First-principles data

Within DFT (LDA), lanthanum titanium trioxide [No. 156] is found to have a density of states within about 0.2 eV of the Fermi level of 0.636 states/eV per atom, a spin polarisation near the Fermi level of 70.48 % and a largest spin moment on one atom of 0.725 μB. Experiment gives LaTiO3 (orthorhombic perovskite, GdFeO3-type, Pnma) an ordered moment of 0.57 μB (for Ti, neutron powder diffraction). Within DFT-HSE06, MgAgAs-type TiPtGe (biaxially strained by +1% in the (111) plane, cell otherwise fixed) (remark: doubtful: it includes the strain energy of another functional's geometry) is found to have an energy relative to the unstrained cell of 2.514 meV/atom. Ga₃Al₂N₃Bi₂ [No. 160] was studied in DFT-PBEsol, where its formation energy equals -0.21 eV per atom. Within PBE+D3(BJ), Mg₃ZnO₄ [No. 166] ([11-20] axis strained uniaxially by +0.5%) is found to have an energy relative to the unstrained cell of 0.170 meV/atom and a uniaxial stress, positive in tension of 1.388 GPa. BaSrZr₂O₆ [No. 123] ([100] axis strained uniaxially by +1.6%) was studied in rigid-ion Morse (force field), where its volume equals 14.7 Å³ per atom. Within DFT-PBE, Li₃SbNi₂O₆ [No. 15] ((100) biaxial strain, ε = -0.75%) is found to have a largest spin moment on one atom of 1.533 μB, an energy relative to the unstrained cell of 1.125 meV/atom and a mean in-plane stress, positive in tension of -2.115 GPa. Experimentally, Li3SbNi2O6 (C2/m) has an ordered moment of 1.62 μB (for Ni, at a low temperature, by neutron diffraction, on a powder). Within HSE06@PBE, KLiNb₂O₆ [No. 146] (in the unit cell of LiAgNb₂O₆) is found to have a calculated smallest direct gap of 5.695 eV. Within DFT-PBEsol, L10 iron palladium is found to have a net magnetic moment of 1.62 μB per atom. In experiments on FePd (alloy, Fm-3m), the saturation moment per atom is 1.685 μB (magnetic induction). Ga₃B₂P₅ [No. 160] was studied in PET-OMAD-S (machine-learned potential), where its bulk modulus equals 102 GPa. β-sodium thioantimonate ([111] axis strained uniaxially by -2%) was studied in GW (G0W0 from PBE), where its calculated smallest direct gap equals 3.394 eV. Ti₃WGe₃Si₅ [No. 3] was studied in PET-OMAD-S (machine-learned potential), where its formation energy equals -0.51 eV per atom. Y2ScAlN4 [R3m] (R3m order with 10% unlike pairs) was studied in LAK (remark: doubtful: it includes the strain energy of another functional's geometry), where its energy relative to the R3m order with 20% unlike pairs equals 14.86 meV/atom.